Simulation summary

* InGa3P3Sb in P3m1, no. 156, ε_biax = +0.8% in the (11-20) plane: PET-OMat-S (machine-learned potential) volume 24.7 Å^3/atom
* HgZn5S6 in C222, no. 21: DFT-PBEsol volume 20.1 Å^3/atom
* CdZn3O4 in P3m1, no. 156: DFT-r2SCAN volume 12.8 Å^3/atom
* Na2Ag2Br3I in C2: PET-OMat-S (machine-learned potential) volume 35.3 Å^3/atom
* distrontium cuprate in Immm, no. 71, +1% strain applied along the [001] axis: DFT-HSE06 volume 14.5 Å^3/atom; vs measured: unstrained Sr2CuO3 (Immm): volume 14.54 Å³/atom (diffraction)
* CaYSeS in R3m: PET-MAD-S 1.6 (machine-learned potential) volume 23.4 Å^3/atom
* Ga3NAs2 in I-4m2, no. 119, ε_biax = +1.5% in the (001) plane: PET-OMat-S (machine-learned potential) volume 19.5 Å^3/atom
* HfTi2N2 in Immm, at 5 GPa: HISS volume 11.8 Å^3/atom
* In4N2PAs in I-4, no. 82: DFT-HSE06 volume 20.4 Å^3/atom
* Mg3Ru in P63/mmc: WC volume 17.5 Å^3/atom
* YScCu2Si2 in Imm2: r2SCAN+D3(BJ) volume 17.0 Å^3/atom
* LiFeF4 in Cmmm, no. 65, -0.8% strain applied along the [100] axis: DFT-r2SCAN volume 10.7 Å^3/atom